Computed values

## NaCl-type BiGd, +0.8% biaxial strain parallel to (111)
DFT (LDA) results
mean Fermi velocity ⟨vF⟩: 7.145 10⁵ m/s
maximum local spin moment: 7.045 μB

## Ni4Mn13Sm2C2 (C2/m, no. 12)
DFT-PBE results
V/N: 13 Å³ per atom

## Al2TlKH8 (Cmmm, no. 65)
DFT-PBEsol results
lowest optical-branch frequency at the BZ center (negative for an imaginary mode): 16.27 cm⁻¹

## Cu3Au-type AuAg3
DFT-PBE results
calculated band gap Eg: 0.0 eV

## Fe2OSe (I-4m2, no. 119)
DFT-r2SCAN results
remark: not the ground state
magnetization M: 1.8 μB per atom

## WZ InAs, under 0.5 GPa
DFT-HSE06 results
calculated band gap Eg: 0.2 eV
expt.: InAs (wurtzite, P63mc): band gap = 0.48 eV (nanostructure, 10 K, polarized photocurrent spectroscopy)

## tetragonal TiBaO3
rigid-ion Morse (force field) results
remark: doubtful
V/N: 13 Å³ per atom
expt.: volume = 12.86 Å³/atom (diffraction)

## Nb2HfPb3O9 (Cmmm, no. 65), +2.4% biaxial strain parallel to (001)
DFT-PBEsol results
density of states within about 0.4 eV of the Fermi energy: 0.315 states/eV per atom
mean in-plane stress σ∥ (positive = tensile): 8.176 GPa